Simulation summary

| Crystal | Symmetry | System | Theory | Remark | Result | measured |
|---|---|---|---|---|---|---|
| tetragonal Ta5Hf4Ni | P4/mmm, No. 123 | - | PET-OMat-S (machine-learned potential) | - | lowest optical phonon at the zone centre (negative if imaginary) 27.75 cm⁻¹ | - |
| Al2Ga2Sb3As | P3m1 | - | PBEsol | - | lowest optical phonon at the zone centre (negative if imaginary) 37.54 cm⁻¹; reflectance at 589 nm 42.96 %; refractive index at 589 nm 4.656; extinction coefficient at 589 nm 0.812; refractive index at 193 nm 0.824; extinction coefficient at 193 nm 2.317 | - |
| orthorhombic Sr2LiAgIn4Si2 | Amm2, No. 38 | - | HSE03 | - | calculated band gap 0.0 eV | - |
| C34H28N4 | C2/m | - | BEEF-vdW | - | volume 11 Å³ per atom | volume 10.25 Å³/atom (296 K, diffraction) |
| tetragonal ordered PbGe0.5Si0.5P2 | I-4, No. 82 | - | SCAN | doubtful: the gap is so narrow that the bands may be crossed or inverted | calculated band gap 0.1 eV | - |
| C2H6Hg | P21/c | - | r2SCAN+D3(BJ) | - | calculated smallest direct gap 4.599 eV | - |
| monoclinic TiNbS4 | C2/m, No. 12 | - | LDA | doubtful: it includes the strain energy of another functional's geometry | formation energy -1.3 eV per atom | - |
| orthorhombic Zr3AlS | Cmcm, No. 63 | - | PBEsol | - | bulk modulus 125 GPa | - |
| orthorhombic Li2AuTaSe2S2 | Fmm2, No. 42 | - | PBEsol | - | formation energy -0.8 eV per atom | - |
| monoclinic Cu2SiSe3 | Cc, No. 9 | (010) biaxial strain, ε = +0.75% | r2SCAN | - | electron effective mass 0.12 electron masses | - |
| tetragonal Pb4HgSTe4 | I4mm, No. 107 | - | r2SCAN+rVV10 | - | density of states within about 0.2 eV of the Fermi level 0.317 states/eV per atom | - |
| hexagonal PdNi5 | P-62m, No. 189 | - | PBEsol+SOC | - | density of states within about 0.2 eV of the Fermi level 1.959 states/eV per atom; largest spin moment on one atom 0.676 μB; largest orbital moment on one atom, in size 0.055 μB | - |
| rhombohedral CsTmS2 | R-3m, No. 166 | (0001) plane strained biaxially by +2%, remaining dimensions unchanged | PBEsol | doubtful: the reference from which the result counts may be unsound | energy relative to the unstrained cell -2.492 meV/atom | - |
| Ir2Pt2Cu3 | C2/m | - | vdW-DF | - | density of states within about 0.2 eV of the Fermi level 0.926 states/eV per atom | - |
| monoclinic TaWPtS6 | Cm, No. 8 | - | r2SCAN+D3(BJ) | - | volume 19 Å³ per atom | - |
| D019 WCo3 | P63/mmc, No. 194 | - | r2SCAN | - | formation energy 0.1 eV per atom | - |
| orthorhombic YGe3 | Cmcm, No. 63 | external pressure of 2 GPa | HSE06 | - | elastic Debye temperature 381.8 K | - |
| Hf2TaPtSi4 | Pmm2 | - | MS2 | - | density of states within about 0.2 eV of the Fermi level 0.533 states/eV per atom | - |
| orthorhombic ordered Sr0.5Ca1.5ZrS2Te2 | Amm2, No. 38 | - | PBEsol | - | density 4.449 g/cm³; mean distance to the nearest neighbour 2.772 Å; lattice constant a 6.882 Å; lattice constant b 6.883 Å; lattice constant c 16.22 Å; mean distance from the Ca site to its 9 nearest neighbours 3.335 Å | - |
| Ba4NiAgO8 | Cmmm | +2% uniaxial strain along [100], other dimensions held | PBEsol | - | density of states within about 0.4 eV of the Fermi level 0.770 states/eV per atom; spin polarisation near the Fermi level -20.16 %; largest spin moment on one atom 0.297 μB; energy relative to the unstrained cell 2.660 meV/atom; uniaxial stress, positive in tension 3.173 GPa | - |
| monoclinic Co2P2O7 | P21/c, No. 14 | - | optB88-vdW | - | largest spin moment on one atom 2.613 μB | - |
| Mo2RhNi8 | C2/m | - | MACE-MPA-0 (machine-learned potential) | - | bulk modulus 220 GPa | - |
| cubic Cs2InCrCl6 | Fm-3m, No. 225 | - | PET-OMat-S (machine-learned potential) | not the ground state | shear modulus (Hill average) 8.65 GPa; Young's modulus (Hill average) 22.59 GPa; elastic constant C11 38.50 GPa; elastic constant C12 9.69 GPa; elastic constant C44 6.07 GPa; Poisson's ratio (Hill average) 0.305 | - |
| tetragonal Sc5Pt4Zn | P4/mmm, No. 123 | - | PBEsol | - | volume 17 Å³ per atom | - |
| Zr2NbMo3 | R-3m | - | PBEsol | - | density of states within about 0.2 eV of the Fermi level 0.675 states/eV per atom; shear modulus (Hill average) 60.51 GPa; Young's modulus (Hill average) 163.9 GPa; elastic constant C11 277.5 GPa; elastic constant C12 153.1 GPa; elastic constant C13 138.1 GPa | - |
| monoclinic Mg8TiSi3O16 | Pm, No. 6 | - | SOGGA | - | hole mass (harmonic mean over directions) 2.082 m_e | - |
| tetragonal MnFe2PtNi4 | P4/mmm, No. 123 | - | mBEEF | - | magnetic moment 1.6 μB per atom | - |
| tetragonal PdCu8 | I4/mmm, No. 139 | - | PBEsol | - | volume 12 Å³ per atom | - |
| Ta2Cr3C2N3 | P3m1 | -0.75% biaxial strain in the (0001) plane | SCAN+rVV10 | - | volume 9 Å³ per atom | - |
| Ba2PbMnO6 | P-3m1 | spins parallel | HSE06 | doubtful: differences from other cells or methods may come from unequal k-meshes, smearings or other settings | largest spin moment on one atom 2.978 μB | - |
| tetragonal WRuCu | I4mm, No. 107 | - | RPA@r2SCAN | - | formation energy 0.2 eV per atom | - |
| Sr2LaNbO6 | C2/m | - | HSE06 | - | calculated smallest direct gap 4.951 eV | - |